Computed values

PET-OMat-S (machine-learned potential) predicts that CdPb3Te4 in R-3m has a ΔH_f of -0.4 eV/atom.
rVV10 predicts that Ti4S2Se3Te3 in P3m1 has a ΔH_f of -0.9 eV/atom.
DFT-PBEsol predicts that a 2D form of GaSbSe2Te (+1.5% in-plane biaxial strain) has a calculated minimum direct band gap of 0.903 eV.
DFT-PBEsol gives BaTiO3 in Amm2 a theoretical density of 6.106 g/cc, a mean nearest-neighbor separation of 2.071 Å, a lattice constant a of 3.954 Å, a length of lattice vector b of 5.655 Å, a cell parameter along the c axis of 5.672 Å and a shortest interatomic distance involving Ti of 1.873 Å. Experiment gives BaTiO3 (Amm2) a = 3.981, b = 5.671, c = 5.69 Å (diffraction, on the paper's own axes). Experiment gives BaTiO3 (P4mm) a density of 6.017 g/cm³.
GFN1-xTB (tight binding) predicts that zinc-blende GaP in F-43m (remark: without LO-TO splitting) has a highest-frequency Γ mode without LO–TO splitting of 300 1/cm. As measured, it has a highest zone-centre phonon of 366 cm⁻¹ (300 K, infrared reflectivity).
DFT (LDA) gives MnVRbO6 in Imma a frequency of the lowest Γ-point optical mode (negative values denote imaginary frequencies) of -466.1 1/cm.
SevenNet-l3i5 (machine-learned potential) gives SnSi3 in P-4m2 a volume of 24 Å³/atom.
PET-MAD-S 1.6 (machine-learned potential) predicts that Mo2ReTaP4 in Pmm2 (+2% (001) biaxial strain) has a strain energy per atom of 14.23 meV per atom and an avg. in-plane stress (+ = tension) of 7.684 GPa.
DFT-PBEsol gives 24R-SiC (-1.5% (0001) biaxial strain) an electron band mass of 0.48 m_e. As measured, unstrained SiC (α, P63mc) has an electron mass of 0.6 m_e (averaged effective mass).
PBE+U predicts that Ir3Eu3Sb4 in I-43d has a volume of 25 Å³/atom.
r2SCAN+rVV10 predicts that rhombohedral GeSe has a frequency of the lowest Γ-point optical mode (negative values denote imaginary frequencies) of 106.0 1/cm.
HSE06@PBE gives ZrHfO4 in P-4m2 (+1% (001) biaxial strain) a calculated E_gap of 6.1 eV.